At the r2SCAN meta-GGA level, a two-dimensional crystal of Cl₂Ni shows a heat of formation of -1.1 eV per atom.

According to GGA-PBEsol, Al₂NiRu (P4/mmm, #123) has a DOS near EF (about ±0.2 eV) of 0.350 states/eV per atom and a ⟨vF⟩ of 5.341 10⁵ m/s.

At the GGA-PBE level, K8Te3Se (Pm-3m) shows a total (electronic + ionic) dielectric constant of 6.

According to GGA-PBE, O₃SiZn (C2/m, #12) (-0.8% biaxial strain in the (010) plane) has a distance from zinc to the furthest atom in its first coordination sphere of 2.014 angstrom and a strain perpendicular to the (010) plane of 0.438 %.

At the GGA-PBE level, Ge₂LaRu₂ (I4/mmm, #139) (+2% biaxial strain in the (110) plane) shows a cell volume per atom of 20 Å^3/atom.

At the r2SCAN meta-GGA level, ordered Cd₀.₈Hg₀.₂Te (Imm2, #44) (+0.5% uniaxial strain along [100]) shows a distance from cadmium to the furthest atom in its first coordination sphere of 2.843 angstrom and a mean transverse normal strain of -0.168 %.

According to GGA-PBEsol, Ca₂FN (P3̄m1, #164) has a lowest ω_opt(Γ) (< 0 if imaginary) of -47.52 1/cm.

At the SevenNet-0+D3(BJ) (machine-learned potential) level, In₈S₃Se₄Te (P3m1, #156) (+2% uniaxial strain along [1-100]) shows a strain energy Es of 1.088 meV/atom and a uniaxial tensile stress (negative in compression) of 0.685 GPa.

At the GGA-PBE level, HgSTeZn (R3m, #160) (at 4 GPa) shows a lowest ω_opt(Γ) (< 0 if imaginary) of 27.62 1/cm.

At the HSE06 hybrid DFT level, a two-dimensional crystal of BiS₆Sb₃ shows a theoretical band gap of 1.2 eV.

According to GGA-PBE, wurtzite CdTe has a theoretical minimum vertical band gap of 0.778 eV. Experiment gives CdTe (P63mc) a band gap of 1.47 eV (film, UV-Vis absorption).

According to rVV10, MgGe2HfO5 (P3m1) has a me* of 0.65 mₑ.

According to GGA-PBEsol, Fe2Co3Pt3 (P-4m2) has a cell volume per atom of 13 Å^3/atom.

At the WC level, Ga₂Nb₃Zr₃ (Pmm2, #25) (on the lattice of Ta3Nb3Ga2) shows a DOS near EF (about ±0.2 eV) of 1.179 states/eV per atom.

According to GGA-PBE, a two-dimensional crystal of PtS₄Zr (+1.6% uniaxial strain along a shortest lattice vector, other dimensions held) has an ionization energy of 6.1 eV.

At the SevenNet-l3i5 (machine-learned potential) level, InCuO (C2/m) shows a heat of formation of -0.5 eV per atom.

According to PBE0, Pb2HfTiO6 (P4/mmm) has a theoretical band gap of 4.1 eV.

At the PBE+D3(BJ) level, HfReS₃Se (P3m1, #156) shows a cell volume per atom of 20 Å^3/atom.

According to WC, thortveitite-type Mg2As2O7 (C2/m) (-1% uniaxial strain along [100]) has a theoretical minimum vertical band gap of 2.879 eV.

At the GGA-PBEsol level, O₆Pb₂TiZr (Pmm2, #25) (-0.75% uniaxial strain along [100]) shows a strain energy Es of 0.365 meV/atom and a uniaxial tensile stress (negative in compression) of -1.120 GPa.

According to HSE06 hybrid DFT, AgI (F4̄3m, #216) (started as zinc blende) has a theoretical band gap of 2.0 eV. As measured, it has a band gap of 2.8 eV (zincblende).

At the GGA-PBEsol level, Ti3Nb2Ru5 (P2/m) (+1.6% uniaxial strain along [100]) shows a cell volume per atom of 15 Å^3/atom.

At the LDA (VWN) level, Sc3GaN4 (R-3m) (on the lattice of Sc3InN4) shows a directional harmonic mean hole mass ⟨1/mh*⟩⁻¹ of 0.610 mₑ.

According to PBE+D3(BJ), Mo₃ReS₈ (Imm2, #44) (-1% biaxial strain in the (001) plane) has a distance from rhenium to the furthest atom in its first coordination sphere of 2.401 angstrom and a strain perpendicular to the (001) plane of 0.310 %.